We ran LAK on K2NiF4-type Ca2SiO4 [I4/mmm] and found that its cell volume per atom is 10.7 Å³/atom. Experimentally, Ca2SiO4 (P21/c) has a volume of 12.36 Å³/atom (diffraction).